Simulation summary

Crystal  Space group  Case  Method  Remark  Result  observed
Cs4GaVP4  I222  -  SevenNet-0 (machine-learned potential)  -  bulk modulus 19 GPa  -
B2 MgAu  -  -  revPBE+D3(BJ)  -  volume 16.8 Å³ per atom  volume = 17.31 Å³/atom (diffraction)
InGa3P4  R3m  +3% biaxial strain in the (0001) plane, other dimensions held  HSE06  -  theoretical band gap E_g 1.64 eV  -
KRbO8I2  R-3m  -  MACE-MPA-0 (machine-learned potential)  -  enthalpy of formation -0.88 eV per atom  -
FeCo2Ni  P4mm  keeping the FeCo2Pd lattice  PBEsol  -  electronic density of states near the Fermi level (within about 0.2 eV) 0.969 states/eV per atom; mean magnitude of the group velocity on the Fermi surface 3.038 10⁵ m/s; spin polarization near the Fermi level -63.01 %; maximum atom-resolved spin moment 2.804 Bohr magnetons  -
BaCaZr2O6  Amm2  -  PBEsol  -  density ρ 5.286 g/cc; mean NN distance 2.145 Å; unit cell dimension a 8.257 Å; unit-cell edge length b 5.833 Å; cell length c 5.947 Å; ⟨d⟩ from the Zr site to its 6 NNs 2.084 Å  -
simple cubic antimony  -  -  PBE  doubtful: it includes the strain energy of another functional's geometry  structural energy difference relative to the R-3m form 64.26 meV atom⁻¹  -
FePt2Ni  P4/mmm  -  optB86b-vdW  -  volume 13.5 Å³ per atom  -
Gd3Au4Zn7  Immm  -  PBE+U  -  magnetization M 1.57 μB/atom  -
manganese dioxide (MnO2)  P4_2nm  -  PBE  -  unit cell dimension a 4.438 Å; cell length c 2.870 Å; density ρ 5.107 g/cc; mean NN distance 1.870 Å; minimum first-shell distance around Mn 1.870 Å; distance from manganese to the furthest atom in its first coordination sphere 1.917 Å  MnO2 (phase not stated): density = 5 g/cm³ (298 K)
Mn2IrPd  C2/m  -1% equibiaxial strain in (001)  PBEsol  -  volume 13.2 Å³ per atom  -
zirconium nitride iodide (ZrNI)  -  two-dimensional crystal  revPBE  -  CBM depth below vacuum 4.26 eV  -
W5Mo3  P2  -  PBE  -  electronic density of states near the Fermi level (within about 0.2 eV) 0.507 states/eV per atom  -
BaCaAl7Ga  P2  -1% equibiaxial strain in (010)  PBE  -  volume 22.3 Å³ per atom  -
LiInHf2O6  R3  -  PBEsol  -  theoretical min. direct gap 4.135 eV  -
cadmium chromium selenide spinel  -  -  PBE  -  maximum atom-resolved spin moment 2.997 Bohr magnetons  -